Calculated properties

When LiPH2Se2 in C2/m is calculated with r2SCAN+D4, the bulk modulus B0 is 13 GPa. We ran DFT-r2SCAN on PbCu2HgSeS3 in Cm and found that its formation energy from the elements is -0.29 eV atom⁻¹. When the (111) surface of SmAgAs2 in Pnma is calculated with DFT-r2SCAN, the E_vac − EF is 4.13 eV. We ran r2SCANh on Ba8SrZn7As8F8 in I-4m2 and found that its volume is 22.4 Å3/atom. When MgPt5Ge (magnesium platinum germanide) in P4/mmm is calculated with DFT-r2SCAN, the modulus of rigidity (G) is 79 GPa and the Young's modulus E is 209 GPa. When double perovskite Ba2CaTeO6 is calculated with PBEsol, harmonic, the lowest zone-centre optic phonon wavenumber calculated with PBEsol (negative when imaginary) is -54 cm⁻¹, the highest Γ-point phonon frequency without LO-TO splitting (PBEsol) is 733 cm⁻¹, the lowest phonon frequency at cell-doubling q-points (PBEsol, negative if imaginary) is 61 cm⁻¹, the PBEsol frequency of the most unstable phonon mode (negative, or 0 if no mode is unstable) is -54 cm⁻¹ and the PBEsol highest phonon frequency ω_max is 733 cm⁻¹. As measured, Ba2CaTeO6 (Fm-3m) has a highest zone-centre phonon of 748 cm⁻¹ (powder, Raman). We ran DFT-r2SCAN on the (10-10) surface of 312 MAX phase Ti3GeC2 and found that its adsorption energy of intact H2O (r²SCAN) is -0.80 eV. We ran an optimally tuned hybrid with spin-orbit coupling on CsZnInSe3 (cesium zinc indium selenide) in Cmcm and found that its computed bandgap energy is 2.33 eV. We ran the study of doping limits (r2SCAN+rVV10, against HSE06's band edges) on AgInTeS in I212121 and found that its upper limit of the Fermi level under n-type doping, measured down from the CBM is 0.12 eV and its EF − EV at the p-type doping limit is 0.22 eV. When TaNb2O7F in Cmmm is calculated with DFT-HSE06, the computed direct gap Eg^dir is 3.97 eV, the computed band gap including spin-orbit coupling is 3.27 eV, the mass density is 6.28 g/cm^3 and the signed distance to the hull of all other phases (positive above) is 31 meV per atom. When LiMg2GaTe4 (lithium magnesium gallium telluride) in I-42m is calculated with r2SCAN+rVV10, the computed direct gap Eg^dir is 2.49 eV. We ran band alignment (HSE06, as a correction to r2SCAN) on the (001) surface of tetragonal inverse spinel zinc germanate (against: GaN) and found that its E_CBM − E_CBM(GaN) at the HSE06 level is -0.37 eV, its hole barrier height Φh from GaN (HSE06) is 0.89 eV and its lower of the electron and hole barriers from GaN (HSE06, most stable facet) is -0.37 eV. We ran DFT-r2SCAN on V4AlC3 MAX phase and found that its volume is 10.4 Å3/atom. We ran DFT-r2SCAN on CuCdVO4 (copper cadmium vanadium oxide) in Cmcm and found that its modulus of rigidity (G) is 36 GPa and its Young's modulus E is 97 GPa. When barium arsenide in Pnma is calculated with r2SCAN+rVV10, the volume is 37.0 Å3/atom. We ran DFT-r2SCAN on Ti4InN2 (titanium indium nitride) in Cmcm and found that its computed bandgap energy is 0.00 eV. When Sc3SbSe2 in P-3m1 is calculated with r2SCAN+rVV10, the volume is 21.7 Å3/atom. When the (0001) surface of Ta2AlC MAX phase is calculated with BEEF-vdW, on RPBE's structures, the BEEF-vdW hydrogen adsorption energy E_ads is -1.07 eV. When Ag2MgIn2S5 (silver magnesium indium sulfide) in C2221 is calculated with DD-RSH-CAM with spin-orbit coupling, the computed bandgap energy is 2.51 eV. We ran r2SCAN+rVV10 on ScSbTe3 in R3m (elements: metals) and found that its ΔE for the lowest-energy site swap of two unlike atoms is -0.06 eV. When the (0001) surface of NdMgGa in P-62m is calculated with the study of adsorption in HSE06+D4 (starting from r2SCAN's structures), the energy change on chlorine adsorption using the HSE06 hybrid functional with Grimme's D4 dispersion is -3.585 eV. We ran DFT-HSE06 on Cu2CdGeTe3Se in Cm and found that its computed bandgap energy is 0.64 eV. When ordered LiBa0.5Sr0.5H3 in Fm-3m is calculated with DFT-HSE06, the computed direct gap Eg^dir is 3.07 eV, the mass density is 3.44 g/cm^3 and the signed distance to the hull of all other phases (positive above) is 7 meV per atom. When Li2CdGeO4 in Pmn21 is calculated with DFT-HSE06, the volume is 11.7 Å3/atom. When it is measured, the volume is 11.65 Å³/atom (diffraction).